DFT results

Pb₂Cl₅F in I4mm; PET-MAD-S 1.6 (machine-learned potential); enthalpy of formation -1.2 eV atom⁻¹
Ti5Se4 in I4/m, Mg substituting for Ti (12-fold site), 1 in 15; r²SCAN+SOC; mean density of states in a window of roughly ±0.4 eV centred on E_F 0.695 states/eV per atom
Hg3ZrSe2Cl6 in P21/c, Cd substituting for Hg (site 1 of 2), 1 in 6; DFT-LDA; computed widest gap in the density of states around E_F 2.318 eV; computed ε(lowest unoccupied) − ε(highest occupied) 2.318 eV
yttrium bismuth sulfide (Y₅Bi₄S) in I4/m; PET-OMAD-S (machine-learned potential); enthalpy of formation -1.2 eV atom⁻¹
intermetallic NiCuAl₃ in P3m1, neutral antisite Cu on the Al sublattice (next to 6 Al, 3 Cu and 3 Ni), 30 atoms per supercell; r²SCAN; average outward breathing displacement of the defect's nearest neighbours -0.024 Å; largest atomic shift in the host crystal 0.109 Å
PbSnSSe in P2/m; rMS-RPBEl; computed ε(lowest unoccupied) − ε(highest occupied) 0.048 eV
sulvanite-type Cu₃VTe₄ in P4̄3m; r²SCAN; cell length a 5.905 Å [experiment: a = 5.859 Å (powder)]
intermetallic Ni₄ZnAl₃(1 1 0) surface in P4/mmm, 4.0 Å slab; HSE12 (remark: doubtful: it includes the strain energy of another functional's geometry); surface energy γ 1.8 J/m^2
hafnium zirconium tantalum silicide (HfZrTa₂Si₂), film, in (100) orientation,, around 8 angstroms thick, outermost tantalum swapped out for molybdenum; vdW-DF-cx; net magnetic moment μ 0.0 μ_B/atom
strontium copper germanide (SrCuGe) in P2₁3; r²SCAN (remark: doubtful: the average over energy may be far from the value at the Fermi level itself, and can even change the other way); mean density of states in a window of roughly ±0.4 eV centred on E_F 0.457 states/eV per atom
Fr2RbLuF6 in Fm-3m; BEEF-vdW; computed widest gap in the density of states around E_F 5.809 eV; computed ε(lowest unoccupied) − ε(highest occupied) 5.809 eV
intermetallic Nb₆IrSn in Pm3̄, Pb dopant on a Sn site, 1 of 4 replaced; DFT-LDA; mean density of states in a window of roughly ±0.4 eV centred on E_F 1.060 states/eV per atom
lead cadmium tin selenide (Pb₂Cd₂SnSe₅) in R3̄m, (112̄0) slab, 4.2 Å slab; TASK; conduction band minimum below the vacuum level 2.7 eV
intermetallic Fe₂CoNi₃ in P3̄m1; HSE (remark: doubtful: the cells may be in different spin or electronic states, so their differences needn't come from the stated change); mean density of states in a window of roughly ±0.2 eV centred on E_F 0.499 states/eV per atom; spin polarization near E_F -60.87 %; maximum local spin moment 3.099 μ_B
BaAu2InSn in I-4m2, (100) surface, 4.6 Å film; GGA-PBEsol (remark: doubtful); mean density of states in a window of roughly ±0.2 eV centred on E_F 0.620 states/eV per atom
Y3Mn2Ge7 in Cmmm, Si substituting for Ge (site 2 of 4), 14.3% Si; GGA-PBEsol; mean density of states in a window of roughly ±0.4 eV centred on E_F 0.582 states/eV per atom